Computed values

r2SCAN meta-GGA run on Cu-Al compound Cu8Al3 in #12, (100)-oriented surface, slab thickness = 11.9 Å finished: surface energy = 1.93 J/m2
r2SCAN meta-GGA run on chalcopyrite AgAlSe2 in I-42d, Na substituting for Al, 10% Na finished: computed widest gap near the Fermi level = 1.730 eV, computed gap between filled and empty levels = 0.000 eV; vs experiment: undoped AgAlSe2 (I-42d): band gap 2.55 eV
r2SCAN meta-GGA run on Ti-Nb-Au compound TiNbAu in #129, (100)-oriented surface, slab thickness = 8.3 Å finished: density of states within about 0.2 eV of the Fermi level = 0.882 states/eV per atom
r2SCAN meta-GGA run on Ti6N5 (titanium nitride) in #12, (110)-oriented surface, slab thickness = 8.5 Å finished: work function = 3.25 eV
GGA-PBEsol run on Al2Cu2NiRhHf2 in #115 finished: density of states within about 0.4 eV of the Fermi level = 0.516 states/eV per atom
HSE06 hybrid DFT run on Sc2TeSe in R-3m finished: density of states within about 0.4 eV of the Fermi level = 0.440 states/eV per atom
HSE06+D3(BJ) run on HfZrPtS6 (hafnium zirconium platinum sulfide) in #156, neutral S-site vacancy (VS) (site 6 of 6), 36-atom simulation cell, with respect to the elemental phases (remark: doubtful: it includes the strain energy of another functional's geometry) finished: formation energy = 4.52 eV
HSE06 hybrid DFT run on Y-Pt-Sn compound YPt2Sn, slab cut parallel to the (10-10) plane, approx. thickness 12 Å, Au instead of the outermost Pt finished: computed band gap = 0.00 eV
rVV10 run on GeS2 in #137, Ge-site Sc (ScGe), 1-in-8 replacement (remark: doubtful: the moment doesn't fit the electron count, so bands are partly filled on this k-mesh) finished: net spin moment of the cell = 0.768 μB, largest spin moment on one atom = 0.077 μB
HSE06 hybrid DFT run on Mg3Ru3Ga2B (magnesium ruthenium gallium boride) in #189, neutral B-on-Ru antisite (BRu), 27-atom simulation cell, with respect to the elemental phases (remark: doubtful: it includes the strain energy of another functional's geometry) finished: formation energy = 1.46 eV
SCAN+rVV10 run on Ru-Pt-Cu-Al compound RuPt4Cu2Al in #123 finished: density of states within about 0.4 eV of the Fermi level = 0.831 states/eV per atom
r2SCAN meta-GGA run on Pd-Zn-Al compound Pd2Zn3Al2 in #12, (001)-oriented surface, slab thickness = 12.6 Å finished: surface energy = 1.69 J/m2
r2SCAN+SOC run on Nb-Mo-Ru compound Nb3Mo2Ru in #65 finished: computed band gap = 0.00 eV
r2SCAN+rVV10 run on NiRb2Br4Cl2 in #139, Ni-site Pt (PtNi), 1-in-4 replacement finished: substitution energy = -0.49 eV
r2SCAN meta-GGA run on SrCa2ZnN (strontium calcium zinc nitride) in #47, N-site O (ON), 1-in-6 replacement finished: lattice constant a = 4.844 Å, lattice constant b = 4.856 Å, lattice constant c = 5.260 Å, mean distance from the doped site to its 6 nearest neighbours = 2.525 Å, change in volume per atom = -0.729 %
r2SCAN meta-GGA run on ZrTiN2 in C2/m, (010) surface, 6.2 Å film finished: work function = 3.07 eV
HSEsol run on Zn4MgS4Se in #44, (100)-oriented surface, slab thickness = 7.7 Å finished: computed band gap = 3.32 eV
r2SCAN meta-GGA run on scheelite-type CaMoO4 in I41/a finished: lattice constant a = 5.236 Å, lattice constant c = 11.39 Å, density = 4.253 g/cm³, mean distance to the nearest neighbour = 1.891 Å, shortest distance between two atoms = 1.780 Å; vs experiment: a = 5.23, c = 11.44 Å, density 4.255 g/cm³ (tetragonal, X-ray density)
HSE06 hybrid DFT run on Mn3GaN (manganese gallium nitride) in #166, N-site O (ON), 1-in-7 replacement finished: net spin moment of the cell = 65.33 μB, largest spin moment on one atom = 2.977 μB
r2SCAN+rVV10 run on ZrV2O7 (zirconium vanadium oxide) in #205 finished: formation energy = -2.89 eV/atom
r2SCAN meta-GGA run on Mn-Fe-Al compound MnFeAl2, slab cut parallel to the (110) plane, ≈8-Å-thick layer (remark: doubtful) finished: work function = 4.56 eV
GGA-PBEsol run on Ti-Ru compound Ti4Ru in #166, (11-20)-oriented surface, slab thickness = 4.4 Å finished: work function = 4.23 eV
GGA-PBEsol run on YNbNi2Sn2 in R3m, neutral Sn interstitial, 24-atom cell, from the pure elements finished: formation energy = 2.35 eV
GGA-PBEsol run on Ba3Hf2VO9 (barium hafnium vanadium oxide) in #164 finished: spin polarisation near the Fermi level = 93.77 %, largest spin moment on one atom = 0.790 μB
HSEsol run on Zr-Cu-Al compound Zr5Cu2Al in #139, (100)-oriented surface, slab thickness = 4.3 Å finished: density of states within about 0.2 eV of the Fermi level = 0.879 states/eV per atom
GGA-PBEsol run on ZnHg2Cd3SbSe5 in #1, two dopants in close proximity (remark: doubtful) finished: interaction energy of the pair (negative for attraction) = -0.616 eV
PET-MAD-S 1.6 (machine-learned potential) run on MgHgTe2 (magnesium mercury telluride) in #15 finished: bulk modulus = 16 GPa
HSE06 hybrid DFT run on InCdSbSe in #160, (11-20)-oriented surface, slab thickness = 11.2 Å finished: mean distance to the nearest neighbour = 2.680 Å, distance between the film's outermost nuclei = 9.873 Å, shortest distance between two atoms = 2.589 Å
HSE06 hybrid DFT run on Nb-Ru compound Nb2Ru in #164, (10-10)-oriented surface, slab thickness = 11.7 Å finished: computed band gap = 0.00 eV
v2-sregTM run on Ac2VAlO6 (actinium vanadium aluminum oxide) in #225, Al-site Pb (Pb_Al), 1-in-4 replacement finished: density of states within about 0.4 eV of the Fermi level = 0.320 states/eV per atom, spin polarisation near the Fermi level = 98.91 %, net spin moment of the cell = 8.985 μB, largest spin moment on one atom = 2.124 μB
MACE-MPA-0 (machine-learned potential) run on La2CoPdC (lanthanum cobalt palladium carbide) in #123, neutral La-site vacancy (VLa), 30-atom simulation cell, with respect to the elemental phases finished: formation energy = 2.19 eV
SCAN+rVV10 run on Hg3Cd2S2Te3 in #160, (11-20)-oriented surface, slab thickness = 4.4 Å finished: computed band gap = 1.64 eV